MgCdNF [P3m1], (0001) biaxial strain, ε = -1.5% by DFT-LDA => calculated energy band gap 0.00 eV
rock-salt LiBr [Fm-3m] by HSE06@PBE => calculated energy band gap 6.29 eV [observed: optical gap = 7.2 eV (lowest absorption peak)]